{"compound": "Zn5S2SeTe2", "space_group": "C2/m", "method": "DFT (PBEsol)", "cell volume per atom [Å^3/atom]": 19.2}
{"compound": "monoclinic Ge2S3Se", "space_group": "Pm", "method": "r²SCAN+rVV10", "cell volume per atom [Å^3/atom]": 20.6}
{"compound": "monoclinic BaSr3Li3AgAs4", "space_group": "Cm", "method": "DFT (r2SCAN)", "cell volume per atom [Å^3/atom]": 24.9}
{"compound": "orthorhombic ZrCuInAl", "space_group": "Pmmm", "method": "hybrid DFT (HSE06)", "cell volume per atom [Å^3/atom]": 17.9}
{"compound": "LaCuSb", "space_group": "P-6m2", "method": "hybrid DFT (HSE06)", "cell volume per atom [Å^3/atom]": 24.9}
{"compound": "trigonal Sn2SSeTe2", "space_group": "P3m1", "system": "+1% biaxial strain in the (0001) plane", "method": "HSE06+D3(BJ)", "cell volume per atom [Å^3/atom]": 26.3}
{"compound": "orthorhombic Hf3TiIr4", "space_group": "Imm2", "system": "-0.5% biaxial strain in the (100) plane", "method": "MACE-MPA-0 (machine-learned potential)", "cell volume per atom [Å^3/atom]": 16.8}
{"compound": "CsCl-type RhIn", "space_group": "Pm-3m", "system": "-1.6% biaxial strain in the (110) plane", "method": "DFT (r2SCAN)", "cell volume per atom [Å^3/atom]": 16.2, "experiment": "unstrained RhIn (Pm-3m): volume 16.32 Å³/atom (diffraction)"}
{"compound": "trigonal strontium nitride hydride", "space_group": "P-3m1", "method": "vdW-DF-cx", "cell volume per atom [Å^3/atom]": 19.3}
{"compound": "tetragonal KNaZn2P2", "space_group": "P4mm", "method": "hybrid DFT (HSE06)", "cell volume per atom [Å^3/atom]": 21.5}
{"compound": "Ta2TiSiC4", "space_group": "P3m1", "method": "vdW-DF3-opt1", "cell volume per atom [Å^3/atom]": 12.9}
{"compound": "Cu3Si", "space_group": "I4/mmm", "method": "WC", "cell volume per atom [Å^3/atom]": 11.5}